At the rev-vdW-DF2 level, SnSi13 in R3 (in the GeSi13 lattice) shows a calculated smallest direct gap of 1.345 eV.
According to DFT (PBE), MoHfN2 in P-6 has a density of states within about 0.4 eV of the Fermi level of 0.192 states/eV per atom.
At the DFT-LDA level, PtSTe in P3m1 shows a density of states within about 0.2 eV of the Fermi level of 0.275 states/eV per atom and a mean Fermi velocity of 4.627 10⁵ m/s.
At the r2SCAN+rVV10 level, Sn2S3Se in Cm shows a calculated band gap of 0.88 eV.
At the PET-OMAD-S (machine-learned potential) level, face-centered cubic Hf shows a volume of 21.6 Å³ per atom. When Hf (P63/mmc) is measured, the volume is 22.35 Å³/atom (diffraction).
At the DFT (PBE) level, GaInSc2N4 in P3m1 (in the Sc2InAlN4 lattice) shows a hole mass (harmonic mean over directions) of 0.630 m_e.
At the PET-MAD-S 1.6 (machine-learned potential) level, ZrCuSi2 in P4/nmm (-2% biaxial strain in the (001) plane) shows an energy relative to the unstrained cell of 9.220 meV/atom and a mean in-plane stress, positive in tension of -4.981 GPa.
According to PBEsol+SOC, Sn8CuAu in C222 (+1.5% [100]/[001] shear strain) (remark: doubtful) has a density of states within about 0.2 eV of the Fermi level of 0.452 states/eV per atom.
According to HSE06@PBE, WZ InP has a calculated smallest direct gap of 1.440 eV. In experiments on InP (P63mc), the band gap is 1.42 eV (nanostructure, 300 K, photoluminescence).
According to DFT (PBEsol), GaSb in Pa-3 has an energy of formation of -0.04 eV per atom. Experiment gives GaSb (F-43m) a formation enthalpy of -45.91 kJ/mol (298 K, tin solution calorimetry).
At the SevenNet-l3i5 (machine-learned potential) level, Cd2HgF6 in Immm (-2% biaxial strain in the (100) plane) shows a volume of 14.0 Å³ per atom.
According to DFT (PBE), a two-dimensional crystal of TiZrMoS6 has a density of states within about 0.2 eV of the Fermi level of 0.486 states/eV per atom, a spin polarisation near the Fermi level of 34.85 % and a largest spin moment on one atom of 1.083 μB.